Calculated properties

[DFT-LDA] rutile TiO₂, under biaxial strain of +0.75% in the (100) plane: mean atomic volume = 10.1 Å³ per atom; vs experiment: unstrained TiO2 (P42/mnm): volume 10.39 Å³/atom (300 K, diffraction)
[DFT-LDA] Au [I4/mmm, #139]: density of electronic states g(E) within roughly 0.2 eV on either side of the Fermi level = 0.279 states/eV per atom, ⟨vF⟩ = 13.87 10⁵ m/s